L12 FePd3 (Pm-3m): calculated and measured properties

Bulk modulus. Measurements give 188 GPa (atomically ordered cubic (Cu3Au type), single crystal, high-pressure single-crystal neutron diffraction) and 183 GPa (atomically ordered cubic (Cu3Au type), high-pressure powder neutron diffraction). Calculations give 159.7 GPa with SevenNet-0 (machine-learned potential), 171.4 GPa with MACE-MPA-0 (machine-learned potential), 145.2 GPa with PET-OMat-S (machine-learned potential), 187 GPa with r2SCAN, 199.5 GPa with PBEsol, 196.7 GPa with EAM (force field), 164.9 GPa with revPBE, 186.5 GPa with SevenNet-l3i5 (machine-learned potential) and 169 GPa with PBE.

C44. Experiment gives 90 GPa (L12 ordered (Cu3Au type), 80 K). Calculations give 75.32 GPa with SevenNet-0 (machine-learned potential), 100 GPa with r2SCAN, 86.37 GPa with SevenNet-l3i5 (machine-learned potential), 84.29 GPa with EAM (force field), 95.89 GPa with revPBE, 92.07 GPa with PBE, 93.59 GPa with PET-OMat-S (machine-learned potential), 109.2 GPa with PBEsol and 110.9 GPa with MACE-MPA-0 (machine-learned potential).

Lattice constant a. Measurements give 3.84 Å (L1_2 (AuCu3 type)), 3.854 Å (AuCu3 type, 296 K, partially ordered, 12% Pd on Fe sites, X-ray powder diffraction) and 3.853 Å (AuCu3 type, partially ordered, 9% Pd on Fe sites, X-ray powder diffraction). Calculations give 3.826 Å with PBEsol, 3.888 Å with PBE, 3.813 Å with HSE06+D3, 3.869 Å with HSE06, 3.829 Å with HSEsol, 3.86 Å with r2SCAN, 3.918 Å with rVV10, 3.844 Å with r2SCAN+rVV10, 3.856 Å with vdW-DF3-opt2, 3.843 Å with PBE+D3, 3.837 Å with MS2, 3.87 Å with PBE0, 3.824 Å with revPBE+D3 and 3.788 Å with LDA.

Band gap. Measurements give 0 eV (a metal, no gap). Calculations give 0.00 eV with TPSS, 0.00 eV with BLYP, 0.00 eV with PBE, 0.00 eV with HSE12, 0.00 eV with optB88-vdW, 0.00 eV with LAK, 0.00 eV with r2SCAN, 0.00 eV with PBEsol+DMFT, 0.00 eV with HSE06, 0.00 eV with r2SCAN+SOC, 0.00 eV with LDA, 0.00 eV with vdW-DF, 0.00 eV with rev-vdW-DF2 and 0.00 eV with PBEsol.